Simulation summary

With DFT (PBE), we obtain for Ag3Pt in Pnnm a ρ of 12.61 g/cm^3, a nearest-neighbor distance averaged over all atoms of 2.857 Å, a cell length a of 5.023 Å, a lattice constant b of 9.523 Å, a cell parameter along the c axis of 2.857 Å and an average nearest-neighbor distance at the 12-coordinate Pt site of 2.887 Å.
With DFT (PBEsol), we obtain for Al2YInN4 in Cm a ρ of 4.853 g/cm^3, a nearest-neighbor distance averaged over all atoms of 1.962 Å, a cell length a of 12.48 Å, a lattice constant b of 3.366 Å, a cell parameter along the c axis of 5.749 Å and a ∠(a, c) of the conventional cell of 117.3 °.
Calculations on Mg4SSe2Te in P3m1 with DFT (PBEsol) yield a ρ of 3.210 g/cm^3, a nearest-neighbor distance averaged over all atoms of 2.553 Å, a cell length a of 4.252 Å, a cell parameter along the c axis of 13.70 Å and an average nearest-neighbor distance at the 4-coordinate Mg site of 2.598 Å.
Calculations on SnSi2Ge3 in Cm (Cm ordering, 50% unlike pairs) with DFT (PBEsol) yield a ρ of 4.615 g/cm^3, a nearest-neighbor distance averaged over all atoms of 2.436 Å, a cell length a of 21.04 Å, a lattice constant b of 4.049 Å, a cell parameter along the c axis of 7.032 Å and a ∠(a, c) of the conventional cell of 109.3 °.
With DFT-LDA, we obtain for Tl2TeCl6 in Fm-3m (under uniaxial strain of +2% in the [001] direction) a ρ of 5.342 g/cm^3, a nearest-neighbor distance averaged over all atoms of 2.719 Å, a minimum first-shell distance around Te of 2.514 Å, a longest center-to-vertex distance in the Te coordination polyhedron of 2.526 Å and an average lateral strain of -0.653 %.
Calculations on AlCNi3 in Pm-3m (+4.5% uniaxial strain along [110]) with DFT (PBEsol) yield a ρ of 6.778 g/cm^3, a nearest-neighbor distance averaged over all atoms of 2.011 Å, a minimum first-shell distance around C of 1.855 Å, a longest center-to-vertex distance in the C coordination polyhedron of 1.886 Å and an average lateral strain of -1.556 %.
With PBE+D3(BJ), we obtain for WVS2Se2 in P-6m2 a ρ of 6.993 g/cm^3, a nearest-neighbor distance averaged over all atoms of 2.444 Å, a cell length a of 3.218 Å, a cell parameter along the c axis of 12.10 Å and an average nearest-neighbor distance at the 6-coordinate V site of 2.365 Å.
With DFT (PBEsol), we obtain for TiHfSrBaO6 in P4/mmm a ρ of 6.930 g/cm^3, a nearest-neighbor distance averaged over all atoms of 2.149 Å, a cell length a of 5.688 Å and a cell parameter along the c axis of 8.108 Å.
Calculations on zincblende cadmium sulfide (ε_biax = -0.5% in the (001) plane) with DFT (PBE) yield a ρ of 4.611 g/cm^3, a nearest-neighbor distance averaged over all atoms of 2.566 Å, a minimum first-shell distance around Cd of 2.566 Å, a longest center-to-vertex distance in the Cd coordination polyhedron of 2.566 Å and an ε⊥ (normal to the (001) plane) of 0.706 %. As measured, unstrained CdS (cubic, F-43m) has a density of 4.82 g/cm³.
Calculations on CdCa3Rb4Cl12 in Im-3m (under uniaxial strain of +0.75% in the [001] direction) with DFT-LDA yield a ρ of 2.958 g/cm^3, a nearest-neighbor distance averaged over all atoms of 2.797 Å, a minimum first-shell distance around Cd of 2.553 Å, a longest center-to-vertex distance in the Cd coordination polyhedron of 2.578 Å and an average lateral strain of -0.117 %.
With DFT (PBE), we obtain for fcc cobalt a ρ of 8.915 g/cm^3, a nearest-neighbor distance averaged over all atoms of 2.495 Å, a cell length a of 3.528 Å and an average nearest-neighbor distance at the 12-coordinate Co site of 2.495 Å. In the lab, it shows a density of 8.7 g/cm³ (β, 293 K) and a = 3.54 Å.
Calculations on BaSr2Zr3O9 in P-3m1 with DFT (r2SCAN) yield a ρ of 5.576 g/cm^3, a nearest-neighbor distance averaged over all atoms of 2.246 Å, a cell length a of 5.897 Å, a cell parameter along the c axis of 7.220 Å and an average nearest-neighbor distance at the 6-coordinate Zr site of 2.085 Å.
Calculations on NbPtTe4 in P2/m with PBE+D3(BJ) yield a ρ of 8.598 g/cm^3, a nearest-neighbor distance averaged over all atoms of 2.733 Å, a cell length a of 5.763 Å, a lattice constant b of 3.818 Å, a cell parameter along the c axis of 7.010 Å and a ∠(a, c) of the conventional cell of 91.41 °.
Calculations on CdCTe2 in R3m with rev-vdW-DF2 yield a ρ of 6.543 g/cm^3, a nearest-neighbor distance averaged over all atoms of 2.409 Å, a cell length a of 3.677 Å, a cell parameter along the c axis of 24.69 Å and an average first-shell bond length around the Cd site of 2.218 Å.
Calculations on Ga2B3N4Sb in R3m with PBE+D3(BJ) yield a ρ of 5.734 g/cm^3, a nearest-neighbor distance averaged over all atoms of 1.738 Å, a cell length a of 2.798 Å, a cell parameter along the c axis of 44.81 Å and an average first-shell bond length around the Sb site of 2.661 Å.
With DFT (PBE), we obtain for Cs2Ga2SO3 in R-3m a ρ of 4.393 g/cm^3, a nearest-neighbor distance averaged over all atoms of 2.326 Å, a cell length a of 6.041 Å, a cell parameter along the c axis of 17.41 Å and an average nearest-neighbor distance at the 3-coordinate Ga site of 1.823 Å.
With DFT (PBE), we obtain for Sb2NAs in P-4m2 a ρ of 5.528 g/cm^3, a nearest-neighbor distance averaged over all atoms of 2.431 Å, a cell length a of 4.217 Å, a cell parameter along the c axis of 5.615 Å and an average nearest-neighbor distance at the 2-coordinate Sb site of 2.293 Å.
With DFT (PBEsol), we obtain for Sn4Pd3Au in C2/m a ρ of 10.13 g/cm^3, a nearest-neighbor distance averaged over all atoms of 2.715 Å, a cell length a of 13.15 Å, a lattice constant b of 4.106 Å, a cell parameter along the c axis of 7.160 Å and a ∠(a, c) of the conventional cell of 122.8 °.
Calculations on TaMg7 in Fm-3m (under uniaxial strain of +3% in the [001] direction) with DFT (PBE) yield a ρ of 3.430 g/cm^3, a nearest-neighbor distance averaged over all atoms of 3.068 Å, a minimum first-shell distance around Mg of 3.068 Å, a longest center-to-vertex distance in the Mg coordination polyhedron of 3.131 Å and an average lateral strain of -1.056 %.
With DFT (PBEsol), we obtain for LuSbP in C2 a ρ of 8.293 g/cm^3, a nearest-neighbor distance averaged over all atoms of 2.695 Å, a cell length a of 5.604 Å, a lattice constant b of 5.478 Å, a cell parameter along the c axis of 17.10 Å and a ∠(a, c) of the conventional cell of 90.51 °.
With DFT (PBEsol), we obtain for NiMnF4 in Cmmm a ρ of 4.461 g/cm^3, a nearest-neighbor distance averaged over all atoms of 2.017 Å, a cell length a of 6.672 Å, a lattice constant b of 6.722 Å, a cell parameter along the c axis of 3.147 Å and an average nearest-neighbor distance at the 6-coordinate Ni site of 2.021 Å.
With DFT (r2SCAN), we obtain for hcp vanadium a ρ of 6.184 g/cm^3, a nearest-neighbor distance averaged over all atoms of 2.602 Å, a cell length a of 2.602 Å, a cell parameter along the c axis of 4.666 Å and an average nearest-neighbor distance at the 12-coordinate V site of 2.688 Å. In the lab, V (cubic, Im-3m) shows a density of 5.96 g/cm³.
Calculations on CrWP2I2 in P-6m2 with rev-vdW-DF2 yield a ρ of 7.648 g/cm^3, a nearest-neighbor distance averaged over all atoms of 2.565 Å, a cell length a of 3.351 Å, a cell parameter along the c axis of 12.31 Å and an average nearest-neighbor distance at the 6-coordinate Cr site of 2.306 Å.
Calculations on SnPbLa2O6 in I4/m with DFT (PBE) yield a ρ of 7.288 g/cm^3, a nearest-neighbor distance averaged over all atoms of 2.177 Å, a cell length a of 6.111 Å, a cell parameter along the c axis of 8.538 Å and an average nearest-neighbor distance at the 6-coordinate Sn site of 2.078 Å.
Calculations on Sr2Ag2AsPb in P-6m2 with DFT (PBE) yield a ρ of 6.499 g/cm^3, a nearest-neighbor distance averaged over all atoms of 2.951 Å, a cell length a of 4.708 Å, a cell parameter along the c axis of 8.960 Å and an average nearest-neighbor distance at the 3-coordinate Pb site of 2.718 Å.
Calculations on moncheite (platinum ditelluride) with PBE+D3(BJ) yield a ρ of 10.39 g/cm^3, a nearest-neighbor distance averaged over all atoms of 2.700 Å, a cell length a of 4.044 Å, a cell parameter along the c axis of 5.080 Å and an average nearest-neighbor distance at the 3-coordinate Te site of 2.700 Å. When it is measured, the density is 10.16 g/cm³ (moncheite) and a = 4.025, c = 5.224 Å (trigonal 1T (CdI2 type), single crystal, X-ray diffraction).
Calculations on cubic barium titanate with DFT (r2SCAN) yield a ρ of 6.077 g/cm^3, a nearest-neighbor distance averaged over all atoms of 2.163 Å, a cell length a of 3.994 Å and a min. NN distance for Ti of 1.997 Å. Measurements on BaTiO3 (Pm-3m) find a density of 6.02 g/cm³ (cubic) and a = 3.996 Å (cubic perovskite).
Calculations on InBN2 in Cm with rVV10 yield a ρ of 5.546 g/cm^3, a nearest-neighbor distance averaged over all atoms of 1.760 Å, a cell length a of 29.60 Å, a lattice constant b of 2.768 Å, a cell parameter along the c axis of 4.494 Å and a ∠(a, c) of the conventional cell of 91.95 °.
With DFT (PBEsol), we obtain for AlBiSc2O6 in Cm a ρ of 6.027 g/cm^3, a nearest-neighbor distance averaged over all atoms of 2.019 Å, a cell length a of 11.44 Å, a lattice constant b of 3.130 Å, a cell parameter along the c axis of 6.521 Å and a ∠(a, c) of the conventional cell of 95.05 °.
With rev-vdW-DF2, we obtain for ZrSeTe in P-6m2 a ρ of 5.925 g/cm^3, a nearest-neighbor distance averaged over all atoms of 2.821 Å, a cell length a of 3.785 Å, a cell parameter along the c axis of 13.46 Å and an average nearest-neighbor distance at the 6-coordinate Zr site of 2.821 Å.
With rev-vdW-DF2, we obtain for Ge2C3 in R3m a ρ of 5.298 g/cm^3, a nearest-neighbor distance averaged over all atoms of 1.807 Å, a cell length a of 2.907 Å, a cell parameter along the c axis of 46.57 Å and an average first-shell bond length around the Ge site of 1.917 Å.
Calculations on scandium oxide in P6/mmm with DFT (PBEsol) yield a ρ of 3.145 g/cm^3, a nearest-neighbor distance averaged over all atoms of 2.112 Å, a cell length a of 5.484 Å, a cell parameter along the c axis of 2.796 Å and an average nearest-neighbor distance at the 6-coordinate Sc site of 2.112 Å. When Sc2O3 (Ia-3) is measured, the density is 3.864 g/cm³ (powder, given as specific gravity).